Computed values

According to MACE-MPA-0+D3(BJ) (machine-learned potential), La$_{3}$AsOS$_{2}$ (space group No. 12) (remark: without LO-TO splitting) has a maximum zone-center phonon frequency (no LO-TO splitting) of 377 1/cm.

According to PET-OMat-S (machine-learned potential), LiCrTe$_{2}$ (space group No. 164) has a C$_{44}$ of 40.25 GPa, a ν$_{VRH}$ of 0.180, a longitudinal wave speed c$_{L}$ in a polycrystal of 3.981 km s⁻¹, a polycrystalline shear wave velocity of 2.486 km s⁻¹ and a θ$_{D}$^el of 285.5 K.

At the EAM (force field) level, Ni$_{3}$Au$_{4}$ (space group No. 139) (+2.4% uniaxial strain along [100]) shows a volume per atom of 14.5 Å³ per atom.

At the DFT-r2SCAN level, ZrVCu2Ga4 (space group P4mm) (+3% uniaxial strain along [100]) shows a volume per atom of 15.3 Å³ per atom.

At the mBJ level, WO$_{3}$ (space group No. 113) (+4.5% shear strain between [110] and [001]) (remark: doubtful) shows a directionally averaged hole effective mass (harmonic mean) of 1.929 m_0.

According to PET-OMat-S+D3(BJ) (machine-learned potential), ordered CdSe0.25Te0.25S0.5 (space group Amm2, #38) (+1.6% (100) biaxial strain) has a volume per atom of 28.8 Å³ per atom.

According to DFT-r2SCAN, YRu$_{2}$NiGa$_{4}$ (space group No. 166) has a volume per atom of 15.8 Å³ per atom.

At the BLYP level, Ba$_{2}$AlPbS$_{6}$ (space group No. 123) shows an electronic density of states near the Fermi level (within about 0.2 eV) of 0.811 states/eV per atom.

According to DFT-HSE06, YFe2Ge2 (space group I4/mmm) has a volume per atom of 17.0 Å³ per atom.

According to DFT-r2SCAN, Pd8Sn3 (space group C2/m) has a lowest ω$_{opt}$(Γ) (< 0 if imaginary) of 46.97 1/cm.

According to GAM, Cu2FeGeSe4 (space group Pmn21) (remark: not the ground state) has a net spin moment of 0.50 μB per atom.

At the HISS level, C$_{6}$H$_{4}$BCl$_{3}$N$_{2}$Se (space group No. 12) (at 1.5 GPa) shows a computed E$_{g}$ of 2.30 eV.

At the PET-OMat-S (machine-learned potential) level, PdCu2Ag (space group P4/mmm) shows a lowest ω$_{opt}$(Γ) (< 0 if imaginary) of 104.6 1/cm.

According to SevenNet-l3i5 (machine-learned potential), IrO2 (space group P42/mnm) has a volume per atom of 11.0 Å³ per atom. Experiment gives it a volume of 10.68 Å³/atom (diffraction).

At the DFT-HSE06 level, K$_{2}$SnAs$_{2}$ (space group No. 72) shows a distance from potassium to the furthest atom in its first coordination sphere of 4.157 angstrom.

According to DFT-r2SCAN, HfTaV$_{2}$C$_{4}$ (space group No. 12) (+3% uniaxial strain along [100]) (remark: doubtful: the average over energy may be far from the value at the Fermi level itself, and can even change the other way) has an electronic density of states near the Fermi level (within about 0.2 eV) of 0.405 states/eV per atom.

According to DFT-r2SCAN, ZrPt$_{6}$Ag (space group No. 123) (+2.4% biaxial strain in the (001) plane) has a volume per atom of 16.3 Å³ per atom.

According to r2SCANh, SnMgSeTe (space group No. 186) has a computed E$_{g}$^dir of 1.949 eV.

According to DFT-r2SCAN, NiAs-type IrSn (space group No. 194) (+1.5% biaxial strain in the (11-20) plane, other dimensions held) has a mean NN distance of 2.727 angstrom, a distance from iridium to the closest atom in its first coordination shell of 2.727 angstrom and a distance from iridium to the furthest atom in its first coordination sphere of 2.864 angstrom.

According to DFT-r2SCAN, Zr$_{3}$NbIn$_{2}$C$_{2}$ (space group No. 156) has a bulk elastic modulus of 132 GPa.

According to DFT-HSE06, MgAlInSnO$_{6}$ (space group No. 146) has a computed E$_{g}$ of 4.36 eV.

At the AM05 level, AlGaSnBi$_{2}$ (space group No. 119) (remark: doubtful) shows an energy relative to the P4/nmm ordering of -7.696 meV/atom.

According to r2SCAN+SOC, CoSn (space group Pm-3m) (on the lattice of CoAl) (remark: doubtful) has a net spin moment of 0.15 μB per atom.

According to DFT-PBEsol, Fe$_{4}$PtPdNi$_{2}$ (space group No. 65) (at 5 GPa) has a computed E$_{g}$ of 0.00 eV.

At the DFT-r2SCAN level, Cu$_{3}$AsS$_{3}$Se (space group No. 8) (-0.75% biaxial strain in the (010) plane) shows an electronic density of states near the Fermi level (within about 0.2 eV) of 0.103 states/eV per atom, a strain energy per atom of 1.105 meV/atom and an average in-plane normal stress (+ tensile, − compressive) of -1.076 GPa.

At the DFT-PBEsol level, MgHg$_{2}$STe$_{2}$ (space group No. 156) shows a lowest ω$_{opt}$(Γ) (< 0 if imaginary) of 19.92 1/cm.

According to HSE06+D3(BJ), C$_{10}$H$_{4}$N$_{2}$S$_{2}$ (space group No. 14) (+2% biaxial strain in the (010) plane) has a computed E$_{g}$ of 2.74 eV.

According to DFT-HSE06, Cu4Pb2SeSTe4 (space group Cm) has a heat of formation of -0.21 eV per atom.

According to DFT-HSE06, PbCd$_{2}$ZnSe$_{4}$ (space group No. 6) (Pm order with 46% unlike pairs) has a cell parameter a of 7.929 angstrom, a lattice constant b of 4.276 angstrom, a unit-cell edge length c of 7.002 angstrom, a ρ$_{calc}$ of 5.697 g/cc and a mean NN distance of 2.594 angstrom.

At the r2SCAN+rVV10 level, W$_{5}$MoNi$_{2}$ (space group No. 115) shows an electronic density of states near the Fermi level (within about 0.2 eV) of 1.002 states/eV per atom.

According to HSE06+BSE, KNbO3 (space group Pm-3m) (-1% uniaxial strain along [001]) has a median photon energy hν for optical transitions of 5.330 eV.

At the r2SCAN+rVV10 level, SnPSe (space group No. 52) (-2% biaxial strain in the (001) plane) shows a distance from tin to the furthest atom in its first coordination sphere of 2.565 angstrom and an ε$_{⊥}$ (normal to the (001) plane) of 2.301 %.